Formula & Symmetry & System & Theory & Remark & Result & experimental value \\
\hline
trigonal Cd$_2$STe & P3m1 & +1.5% (0001) biaxial strain & HSE06 hybrid DFT & - & calculated direct band gap 0.735 eV & - \\
HfN & P63/mmc & +2.4% uniaxial strain along [0001] & MACE-MPA-0 (machine-learned potential) & - & lowest q = 0 optical phonon frequency ν$_{opt}$ (minus sign if imaginary) 110.2 1/cm & - \\
orthorhombic Al$_3$PAs$_2$ & Imm2 & -2% uniaxial deformation along [010] & DFT (PBEsol) & - & electron effective mass m* 0.31 m0 & - \\
PbSiF6 & R-3 & +1% biaxial strain in the (10-10) plane & DFT-LDA & - & unit-cell edge length c 14.08 angstrom; D$_{calc}$ 5.725 g/cc; average nearest-neighbour interatomic distance 1.779 angstrom; d$_{min}$(Pb–first shell) 2.455 angstrom; longest Pb bond length in the first coordination shell 2.468 angstrom; out-of-plane strain normal to (10$\bar{1}$0) -0.901 % & - \\
RbFeF4 & P4/mmm & +3% biaxial strain in the (001) plane & r2SCAN meta-GGA & - & calculated energy gap 2.32 eV & - \\
TlAlO2 & Fd-3m & - & HSE06 hybrid DFT & - & calculated direct band gap 3.724 eV & - \\
WCrO6 & P4/mmm & at 3 GPa & PET-MAD-S 1.6 (machine-learned potential) & - & mean atomic volume 12.6 Å3/atom & - \\
trigonal ZrGeSi$_2$O$_8$ & P3m1 & - & r2SCAN meta-GGA & - & mean atomic volume 20.7 Å3/atom & - \\
trigonal Ta$_2$Nb$_3$VN$_6$ & P3m1 & +3% uniaxial deformation along [1$\bar{1}$00], cell otherwise fixed & PET-MAD-S 1.6 (machine-learned potential) & - & strain energy 15.74 meV/atom; uniaxial stress (tension positive) 15.43 GPa & - \\
hexagonal Mn$_6$IrAu & P$\bar{6}$m2 & - & DFT (PBE) & doubtful & density of states N(E) averaged over approximately E$_F$ ± 0.2 eV 0.559 states/eV per atom & - \\
TiS2 & Pa-3 & - & GFN1-xTB (tight binding) & - & density of states N(E) averaged over approximately E$_F$ ± 0.4 eV 1.153 states/eV per atom; Voigt–Reuss–Hill shear modulus 64.54 GPa; Hill-averaged Young's modulus 158.1 GPa; total energy with respect to the Fd$\bar{3}$m structure -142.0 meV/atom; Poisson's ratio (Voigt–Reuss–Hill average) 0.225; longitudinal sound velocity v$_l$ (polycrystalline) 6.959 km s⁻¹ & - \\
tetragonal TiTaNbSi$_3$ & I4mm & - & DFT (PBEsol) & - & ρ$_0$ × λ (∥ c) 10.66 10⁻¹⁶ Ω m² & - \\
hcp Cd & - & - & r2SCAN meta-GGA & doubtful & avg. Fermi velocity v$_F$ 15.00 10⁵ m/s & - \\
monoclinic NbMoPt$_4$Si$_6$ & Pm & -1.5% uniaxial deformation along [010] & MACE-MPA-0 (machine-learned potential) & - & strain energy 1.772 meV/atom; uniaxial stress (tension positive) -2.531 GPa & - \\
monoclinic LuFe$_2$O$_4$ & C2/m & - & PW91 & - & largest atomic spin magnetic moment 3.633 μ_B & - \\
In3Ga & Cmmm & -4.5% biaxial strain in the (100) plane, other dimensions held & DFT (PBEsol) & - & density of states N(E) averaged over approximately E$_F$ ± 0.2 eV 0.393 states/eV per atom; mean in-plane stress (negative in compression) -6.371 GPa & - \\
tetragonal HfZrN$_2$ & P4/mmm & - & MS2 & - & mean atomic volume 11.7 Å3/atom & - \\
CsAu & Pm-3m & -2.25% uniaxial strain along [111], other dimensions held & HSE06 hybrid DFT & - & calculated energy gap 0.90 eV & unstrained CsAu (Pm-3m): band gap 2.5 eV \\
orthorhombic KLaZr$_2$O$_6$ & Pmm2 & - & DFT (PBEsol) & - & formation energy -3.29 eV atom⁻¹ & - \\
tetragonal CaHfLi$_2$Sn$_4$ & P4/mmm & - & DFT (PBEsol) & - & D$_{calc}$ 6.692 g/cc; average nearest-neighbour interatomic distance 3.072 angstrom; a-axis lattice constant 4.508 angstrom; unit-cell edge length c 8.635 angstrom; average distance from the Li site to its 12 nearest neighbors 3.144 angstrom & - \\
orthorhombic Li$_4$SiO$_4$ & Cmcm & with the lattice vectors of Li$_4$GeO$_4$ & vdW-DF-cx & doubtful & hole conductivity effective mass (directional harmonic mean) 2.916 m0 & - \\
tetragonal Ge$_3$SSe$_2$ & I4/mmm & - & DFT (PBE) & - & lowest q = 0 optical phonon frequency ν$_{opt}$ (minus sign if imaginary) -121.5 1/cm & - \\
cubic Ni$_3$Fe & Fm$\bar{3}$m & - & EAM (force field) & - & total energy with respect to the Pmmn structure 91.85 meV/atom & - \\
trigonal HfTi$_4$Se$_{10}$ & P$\bar{3}$m1 & external pressure of 1.5 GPa & PBE+D3(BJ) & - & mean atomic volume 20.5 Å3/atom & - \\
tetragonal ZrO$_2$ & - & (001) biaxial strain, ε$_∥$ = -3.6%, ε$_⊥$ = 0 & CHGNet 0.3.0 (machine-learned potential) & without LO-TO splitting & maximum zone-center phonon frequency (no LO-TO splitting) 640 1/cm & unstrained ZrO2 (tetragonal, P42/nmc): highest zone-centre phonon 648 cm⁻¹ (powder, Raman spectroscopy) \\
orthorhombic Pb$_3$HfTi$_2$O$_9$ & Cmmm & - & revPBE & - & mean atomic volume 13.4 Å3/atom & - \\
monoclinic Zr$_2$NiZnAl$_2$ & C2/m & -3% (001) biaxial strain & DFT (PBE) & - & mean atomic volume 16.4 Å3/atom & - \\
rhombohedral Sc$_2$O$_3$ & R3m & - & DFT (PBEsol) & without LO-TO splitting & maximum zone-center phonon frequency (no LO-TO splitting) 620 1/cm & Sc2O3 (Ia-3): highest zone-centre phonon 669 cm⁻¹ (powder, Raman) \\
3R-CuInO$_2$ & - & -1% uniaxial deformation along [0001] & DFT (PBE) & - & strain energy 1.040 meV/atom; uniaxial stress (tension positive) -2.267 GPa & - \\
HfZr5N6 & Pmmm & +3.6% shear strain between [010] and [100] & PET-OMat-S (machine-learned potential) & - & strain energy 4.958 meV/atom; shearing stress 3.712 GPa & - \\
orthorhombic TaWO$_4$ & Cmmm & - & DFT (PBE) & - & density of states N(E) averaged over approximately E$_F$ ± 0.2 eV 0.428 states/eV per atom & - \\
tetragonal CaPbTi$_2$O$_6$ & P4/mmm & - & DFT (PBEsol) & doubtful & electron effective mass m* 0.59 m0 & - \\